Task: estimate the LDA result for an atomically thin sheet of ordered Sb$_2$Se$_{1.5}$Te$_{1.5}$ (Cm, monoclinic) (1 layer) (remark: doubtful).
Answer: VBM depth below vacuum 5.52 eV

Q: What does optB88-vdW give for a (11-20)-oriented surface of PdAu intermetallic (P-6m2, hexagonal) (8.4 Å film) (remark: doubtful: it includes the strain energy of another functional's geometry)?
A: The γ$_{surf}$ is 1.58 J/m2.

Q: What does r2SCAN give for a neutral Au vacancy (next to 2 Ag and 10 Au) in AgAu7 (Fm-3m) (32-atom cell)?
A: The electronic DOS in a window of about ±0.4 eV centered on the Fermi energy is 0.257 states/eV per atom.

Task: estimate the PBEsol result for the (11-20) surface of Ga2CO (R3m) (8.2 Å film).
Answer: average nearest-neighbor distance ⟨d$_{NN}$⟩ 1.917 Å, separation of the film's two opposite outermost atomic planes 7.065 Å and minimum atomic pair distance r$_{min}$ 1.855 Å

Task: estimate the r2SCAN result for CsCl-type ScRu(110) (18.2 Å film).
Answer: electronic DOS in a window of about ±0.2 eV centered on the Fermi energy 0.843 states/eV per atom

Experiment gives FeAs2 (Pnnm) a volume of 15.24 Å³/atom (diffraction).
Task: estimate the PBE result for iron arsenide (FeAs$_2$) (Pnnm, orthorhombic).
Answer: V/N 15.4 Å³ per atom

When the (110) surface of ZnSe (F-43m) is measured, the ionisation energy is 6.82 eV ((110) face, photothreshold).
Task: estimate the r2SCAN result for zinc-blende ZnSe(110) (F-43m, cubic) (11.9 Å film).
Answer: VBM depth below vacuum 5.95 eV

Task: estimate the r2SCAN+rVV10 result for pyrite-type CuS$_2$(001) (8.6 Å film).
Answer: WF 5.32 eV

Q: What does WC give for ordered Ta$_{0.5}$Nb$_{0.5}$N(100) (Imm2, orthorhombic) (7.3 Å film)?
A: The electronic DOS in a window of about ±0.2 eV centered on the Fermi energy is 0.525 states/eV per atom.

Q: What does MACE-MPA-0 (machine-learned potential) give for CoCu intermetallic (P-6m2, hexagonal)?
A: The elastic stiffness constant C$_{44}$ is 46.97 GPa, the ν (Hill average) is 0.337, the polycrystalline longitudinal sound velocity is 5.210 km s⁻¹, the speed of sound (shear waves, polycrystal) is 2.581 km s⁻¹ and the Debye temperature Θ$_D$ from the average sound velocity is 382.8 K.

Task: estimate the r2SCAN result for Ni$_2$AsBi(11-20) (P-6m2, hexagonal) (5.7 Å film).
Answer: average nearest-neighbor distance ⟨d$_{NN}$⟩ 2.414 Å, separation of the film's two opposite outermost atomic planes 4.272 Å and minimum atomic pair distance r$_{min}$ 2.321 Å

Q: What does PBE give for a neutral Sb monovacancy in CuPt-ordered GaAs$_{0.5}$Sb$_{0.5}$ (28-atom cell)?
A: The electronic DOS in a window of about ±0.4 eV centered on the Fermi energy is 0.143 states/eV per atom.